Computed values

Within GGA-PBE, cubic hafnium dioxide (Fm-3m) is found to have a volume of 11 A^3/atom. Experimentally, it has a volume of 11.15 Å³/atom (diffraction). HfPtSi2 (Pmn21) was studied in r2SCAN meta-GGA, where its D(E) averaged from about 0.2 eV below to about 0.2 eV above EF equals 0.264 states/eV per atom.